Calculated properties

potassium hexabromoosmate (Fm-3m) / WC / magnetic moment per atom: 0.2 μB/atom
GaAlN₂ (P3m1), P3m1 ordered phase, 17% dissimilar pairs / MACE-MPA-0 (machine-learned potential) / V/N: 11 Å^3/atom
HfTiTe₄ (P-4m2) / MACE-MPA-0 (machine-learned potential) (remark: without LO-TO splitting) / highest Γ-point phonon frequency: 155 cm^-1
MoSeTe (P63mc) / MACE-MPA-0 (machine-learned potential) (remark: doubtful: it includes the strain energy of another functional's geometry) / E_form: -0.5 eV/atom
CdCuH2F2 (Cmmm) / rev-vdW-DF2 / D_calc: 5.404 g cm⁻³ / average nearest-neighbor distance: 1.910 Å / a: 5.882 Å / b-axis lattice constant: 7.546 Å / unit-cell parameter c: 2.990 Å / mean distance between the copper site and the 2 closest atoms: 1.769 Å
PbSn (F222), (100)-plane biaxial strain: +1% / PBE+D3(BJ) / density of states N(E) averaged over approximately E_F ± 0.2 eV: 0.544 states/eV per atom
YAlSi2O7 (C2) / MACE-MPA-0 (machine-learned potential) / bulk elastic modulus: 155 GPa
Pt₃SSe₅ (P3m1), (0001)-plane biaxial strain: +1.5% / PBE+D3(BJ) / density of states N(E) averaged over approximately E_F ± 0.2 eV: 0.225 states/eV per atom / energy difference ΔE with respect to the unstrained lattice: 4.987 meV per atom / mean in-plane stress (negative in compression): 2.854 GPa
Co₂HfSi₂ (I4/mmm), pressurized to 12 GPa / GGA-PBE / volume change: -5.394 %
rock-salt AgBr (Fm-3m), +1% biaxial strain in the (111) plane / GFN1-xTB (tight binding) (remark: without LO-TO splitting) / highest Γ-point phonon frequency: 65 cm^-1; vs experiment: unstrained AgBr (Fm-3m): highest zone-centre phonon = 85 cm⁻¹ (25 K, far-infrared reflection)
Ni₃CuAl (P2₁3) / GGA-PBE / V/N: 12 Å^3/atom
HgZn₂S₃ (P3m1), (0001)-plane biaxial strain: -0.5% / DFT-LDA / reciprocal of the direction-averaged inverse hole effective mass: 0.296 mₑ
Co₃NiGeSi₃ (R3) / GFN1-xTB (tight binding) / G_VRH: 60.20 GPa / E_Hill: 161.0 GPa / C11: 257.9 GPa / C12: 125.8 GPa / C13: 130.4 GPa / C33: 203.1 GPa
willemite-II silicon nitride / GGA-PBE (remark: doubtful: it includes the strain energy of another functional's geometry) / relative energy vs. the P63/m polymorph: 94.13 meV per atom
cubic aluminum nitride (F-43m) / SevenNet-l3i5+D3(BJ) (machine-learned potential) (remark: without LO-TO splitting) / highest Γ-point phonon frequency: 644 cm^-1; vs experiment: AlN (F-43m): highest zone-centre phonon = 646 cm⁻¹ (film, infrared spectroscopic ellipsometry)
palladium disulfide (Pbca), (001)-plane biaxial strain: -1.6% / vdW-DF-C09 / energy difference ΔE with respect to the unstrained lattice: 2.116 meV per atom / mean in-plane stress (negative in compression): -1.285 GPa
LaYRu₆Si₄ (Pmmm), (010)-plane biaxial strain: -3% / GGA-PBEsol / a: 3.512 Å / b-axis lattice constant: 5.701 Å / unit-cell parameter c: 9.293 Å / D_calc: 8.446 g cm⁻³ / average nearest-neighbor distance: 2.484 Å / shortest Si–neighbor distance in the first coordination shell: 2.346 Å
RuCo₂NiSi₈ (C2/m), pressurized to 9 GPa / GFN1-xTB (tight binding) / V/N: 14 Å^3/atom
Sc2Te2Se (I-4m2) / DFT-LDA / wavenumber of the lowest-lying optical phonon at the Brillouin zone centre (negative if imaginary): -43.78 cm^-1
CdZnSSe (R3m) / PET-OMAD-S (machine-learned potential) / G_VRH: 21.91 GPa / E_Hill: 58.70 GPa / C11: 95.19 GPa / C12: 45.20 GPa / C13: 40.22 GPa / C33: 107.9 GPa
antimony selenide (Pnma), (100)-plane biaxial strain: +0.75% / PBE+D3(BJ) / reciprocal of the direction-averaged inverse hole effective mass: 0.429 mₑ / energy difference ΔE with respect to the unstrained lattice: 0.717 meV per atom / mean in-plane stress (negative in compression): 0.603 GPa
hexagonal tungsten carbide (P-6m2) / r2SCAN meta-GGA / V/N: 10 Å^3/atom; vs experiment: volume = 10.38 Å³/atom (300 K, diffraction)
GaAl₂N₃ (Cm), Cm ordered phase, 50% dissimilar pairs / HSE03 / calculated E_gap: 4.3 eV; vs experiment: GaAl2N3 (alloy, P63mc): band gap = 4.87 eV (film, optical transmittance and reflectance)
InGa₂As₃ (P3m1) / HSE06 hybrid DFT / calculated E_g (direct): 0.703 eV
Zn₂Ag₂AlAs (P4mm) / PET-OMAD-S (machine-learned potential) (remark: without LO-TO splitting) / highest Γ-point phonon frequency: 249 cm^-1
AlB₂N₃ (R32), pressurized to 0.5 GPa / rVV10 / a: 4.712 Å / unit-cell parameter c: 19.28 Å / D_calc: 2.435 g cm⁻³ / average nearest-neighbor distance: 1.535 Å / shortest N–neighbor distance in the first coordination shell: 1.395 Å / distance from nitrogen to the furthest atom in its first coordination sphere: 1.572 Å
Sr₂HfO₄ (I4/mmm), pressurized to 6 GPa / GGA-PBEsol / a: 4.016 Å / unit-cell parameter c: 12.49 Å / D_calc: 6.888 g cm⁻³ / average nearest-neighbor distance: 2.121 Å / mean distance between the hafnium site and the 6 closest atoms: 2.028 Å
Na₂TaNO₆ (R32) / PET-MAD-S 1.6 (machine-learned potential) / V/N: 14 Å^3/atom
B2 CoHf (Pm-3m) / r2SCAN meta-GGA (remark: not the ground state) / density of states N(E) averaged over approximately E_F ± 0.2 eV: 0.404 states/eV per atom / average Fermi velocity: 5.940 10⁵ m/s / spin polarization near E_F: 63.96 % / largest local magnetic moment (spin contribution): 1.313 μ_B
TiNi3Si3Ge (Pm) / GGA-PBE / D_calc: 5.838 g cm⁻³ / average nearest-neighbor distance: 2.376 Å / a: 5.728 Å / b-axis lattice constant: 3.033 Å / unit-cell parameter c: 6.240 Å / angle β between the conventional lattice vectors a and c: 92.02 degrees
LiNaTa₂O₆ (R3) / SevenNet-0+D3(BJ) (machine-learned potential) / V/N: 11 Å^3/atom
Nb₂TiRe (P2/m), (001)-plane biaxial strain: -1.2% / GGA-PBEsol / wavenumber of the lowest-lying optical phonon at the Brillouin zone centre (negative if imaginary): 150.7 cm^-1